DFT results

| crystal | symmetry | theory | volume [Å3/atom] | lab value |
|---|---|---|---|---|
| tetragonal Ga6IrCa | P4/mmm | SevenNet-0 (machine-learned potential) | 19 | - |
| cubic Sn3Fe13 | Pm-3m | GGA-PBEsol | 13 | - |
| monoclinic In2CaTe3S | C2 | HSE06 hybrid DFT | 32 | - |
| MgAg2Zn | P4/mmm | HSEsol+SOC | 16 | MgAg2Zn (Fm-3m): volume 16.78 Å³/atom (diffraction) |
| tetragonal ordered Mg0.8Zn0.2In | P4/mmm | r2SCAN meta-GGA | 22 | - |
| rhombohedral Sn2SO3 | R-3m | GGA-PBEsol | 16 | - |
| orthorhombic Sc4AsS3 | Cmmm | GGA-PBEsol | 18 | - |
| hexagonal AgK3F4 | P63/mmc | GGA-PBEsol | 17 | - |
| monoclinic ordered CuAl0.75Ga0.25O2 | C2/m | SevenNet-l3i5 (machine-learned potential) | 10 | - |
| Ta5RhPt4 | P4/mmm | GGA-PBEsol | 16 | - |
| CaSnO3 | Pnma | r2SCAN+rVV10 | 12 | volume 12.42 Å³/atom (diffraction) |
| tetragonal RhLaBa2 | P4/nmm | r2SCAN meta-GGA | 43 | - |
| orthorhombic ordered Ga0.5Al0.5P0.75As0.25 | Cmm2 | HSEsol | 21 | - |
| orthorhombic ordered Sn0.25Ge0.75Se0.75S0.25 | Amm2 | GGA-PBEsol | 22 | - |
| Hf4Zr2GaBi2 | Amm2 | GGA-PBEsol | 22 | - |
| HfZrAsP | P-3m1 | r2SCAN meta-GGA | 19 | - |
| monoclinic Zn3Au2Y2 | C2/m | r2SCAN meta-GGA | 20 | - |
| orthorhombic MgBaS2 | Pnma | MACE-MPA-0+D3(BJ) (machine-learned potential) | 26 | - |
| rhombohedral Sn2Pb2MgS5 | R3m | r2SCAN meta-GGA | 24 | - |
| tetragonal Cu4Ac4O4SeS3 | I4mm | MACE-MPA-0 (machine-learned potential) | 19 | - |
| cubic GaGd3O | Pm-3m | GGA-PBEsol | 21 | - |
| trigonal Mg6Ba6As5PH6 | P31m | r2SCAN meta-GGA | 22 | - |
| monoclinic Al4RhIr | C2/m | GGA-PBEsol | 14 | - |
| triclinic HgCd5S2Se4 | P1 | PET-OMAD-S (machine-learned potential) | 27 | - |
| tetragonal La2PoTe | P4/mmm | PET-MAD-S 1.6 (machine-learned potential) | 35 | - |
| tetragonal NiPt3Fe2 | P4/mmm | GGA-PBEsol | 13 | - |
| Ti4CN2 | P1 | PET-OMAD-S (machine-learned potential) | 11 | - |
| K4NaLiB2P4 | Cm | GGA-PBEsol | 25 | - |
| cubic AlCoRuHf | F-43m | MACE-MPA-0 (machine-learned potential) | 15 | - |
| orthorhombic Sn2PtCo3U4 | Amm2 | GGA-PBEsol | 18 | - |
| triclinic Zr2S3OI4 | P1 | r2SCAN+D3(BJ) | 30 | - |
| monoclinic BiCaBS4 | C2/m | PET-OMat-S+D3(BJ) (machine-learned potential) | 22 | - |